Computed values

Ti₄In₂CO (P3̄m1)
functional: PBEsol
lattice parameter a: 3.092 angstrom
cell parameter along the c axis: 13.87 angstrom
crystallographic density Dx: 6.497 g/cm^3
average nearest-neighbor distance ⟨dNN⟩: 2.310 angstrom

Fe2Co3Pt (Cmmm), +0.8% biaxial strain in the (100) plane
functional: PBEsol
lattice parameter a: 4.082 angstrom
b lattice parameter: 12.26 angstrom
cell parameter along the c axis: 2.826 angstrom
crystallographic density Dx: 11.36 g/cm^3
average nearest-neighbor distance ⟨dNN⟩: 2.425 angstrom
minimum first-shell distance around Pt: 2.482 angstrom

TaVO₅ (Pm)
functional: LDA
lattice parameter a: 3.738 angstrom
b lattice parameter: 3.598 angstrom
cell parameter along the c axis: 6.287 angstrom
crystallographic density Dx: 6.231 g/cm^3
average nearest-neighbor distance ⟨dNN⟩: 1.810 angstrom
β (conventional cell): 100.6 deg

Al2B3N3P2 (Cm), at 5 GPa
functional: r2SCAN
lattice parameter a: 9.693 angstrom
b lattice parameter: 3.042 angstrom
cell parameter along the c axis: 7.486 angstrom
crystallographic density Dx: 3.205 g/cm^3
average nearest-neighbor distance ⟨dNN⟩: 1.702 angstrom
minimum first-shell distance around Al: 1.862 angstrom

Rb₂K₄Co₂O₅ (P4₂/mnm)
functional: PBE+U
lattice parameter a: 6.777 angstrom
cell parameter along the c axis: 11.88 angstrom
observed: a = 6.742, c = 11.722 Å (single crystal, X-ray diffraction)

TbMnSi (Pnma)
functional: PBE
lattice parameter a: 6.996 angstrom
b lattice parameter: 4.128 angstrom
cell parameter along the c axis: 7.730 angstrom
observed: a = 6.992, b = 4.086, c = 7.974 Å (diffraction, on the paper's own axes)

PbZrO₃ (I4/m)
functional: PBEsol
lattice parameter a: 13.09 angstrom
cell parameter along the c axis: 3.962 angstrom
crystallographic density Dx: 6.784 g/cm^3
average nearest-neighbor distance ⟨dNN⟩: 2.023 angstrom
minimum nearest-neighbour distance for Pb: 2.220 angstrom
observed: PbZrO3 (Pbam): density 8.3 g/cm³

Ta₃VO₁₀ (Amm2), biaxially strained by +1.5% in the (100) plane
functional: PBE
lattice parameter a: 7.068 angstrom
b lattice parameter: 7.214 angstrom
cell parameter along the c axis: 9.487 angstrom
crystallographic density Dx: 5.175 g/cm^3
average nearest-neighbor distance ⟨dNN⟩: 1.836 angstrom
minimum first-shell distance around V: 1.735 angstrom

Cd2SeTe (R-3m)
functional: r2SCAN
lattice parameter a: 4.153 angstrom
cell parameter along the c axis: 20.54 angstrom
crystallographic density Dx: 7.004 g/cm^3
average nearest-neighbor distance ⟨dNN⟩: 2.915 angstrom
minimum first-shell distance around Se: 2.882 angstrom
distance from selenium to the furthest atom in its first coordination sphere: 2.882 angstrom

HfTaC2 (Pm)
functional: r2SCAN
lattice parameter a: 5.563 angstrom
b lattice parameter: 3.213 angstrom
cell parameter along the c axis: 7.872 angstrom
crystallographic density Dx: 13.58 g/cm^3
average nearest-neighbor distance ⟨dNN⟩: 2.256 angstrom
β (conventional cell): 90.09 deg
observed: Ta0.5Hf0.5C (alloy, rock salt, Fm-3m): density 13.6 g/cm³ (X-ray diffraction)

TaNbN (Cm)
functional: PBEsol
lattice parameter a: 5.260 angstrom
b lattice parameter: 9.112 angstrom
cell parameter along the c axis: 4.930 angstrom
crystallographic density Dx: 12.14 g/cm^3
average nearest-neighbor distance ⟨dNN⟩: 2.138 angstrom
β (conventional cell): 90.01 deg

TaWSSe₃ (P3m1)
functional: PBE+D3(BJ)
lattice parameter a: 3.323 angstrom
cell parameter along the c axis: 12.52 angstrom
crystallographic density Dx: 8.793 g/cm^3
average nearest-neighbor distance ⟨dNN⟩: 2.522 angstrom
minimum first-shell distance around Se: 2.543 angstrom
distance from selenium to the furthest atom in its first coordination sphere: 2.588 angstrom

InGaSc2N4 (R3m)
functional: PBE
lattice parameter a: 3.436 angstrom
cell parameter along the c axis: 33.55 angstrom
crystallographic density Dx: 4.799 g/cm^3
average nearest-neighbor distance ⟨dNN⟩: 2.065 angstrom
minimum first-shell distance around Ga: 1.950 angstrom
distance from gallium to the furthest atom in its first coordination sphere: 2.073 angstrom

SSeI₄ (Cmmm), 1 GPa
functional: rev-vdW-DF2
lattice parameter a: 10.68 angstrom
b lattice parameter: 10.78 angstrom
cell parameter along the c axis: 3.785 angstrom
crystallographic density Dx: 4.715 g/cm^3
average nearest-neighbor distance ⟨dNN⟩: 2.765 angstrom
minimum first-shell distance around I: 2.721 angstrom

wurtzite BeSe (P6₃mc), biaxially strained by +1.5% in the (0001) plane
functional: PBEsol
lattice parameter a: 3.673 angstrom
cell parameter along the c axis: 5.940 angstrom
crystallographic density Dx: 4.210 g/cm^3
average nearest-neighbor distance ⟨dNN⟩: 2.234 angstrom
minimum first-shell distance around Be: 2.234 angstrom
distance from beryllium to the furthest atom in its first coordination sphere: 2.245 angstrom
observed: unstrained BeSe (zincblende, F-43m): density 4.32 g/cm³ (calculated (X-ray) density)

TiFeH2 (Cmmm)
functional: PBE
lattice parameter a: 6.132 angstrom
b lattice parameter: 7.025 angstrom
cell parameter along the c axis: 2.776 angstrom
crystallographic density Dx: 5.873 g/cm^3
average nearest-neighbor distance ⟨dNN⟩: 1.845 angstrom
minimum first-shell distance around H: 1.778 angstrom
observed: TiFeH2 (phase not stated): density 5.47 g/cm³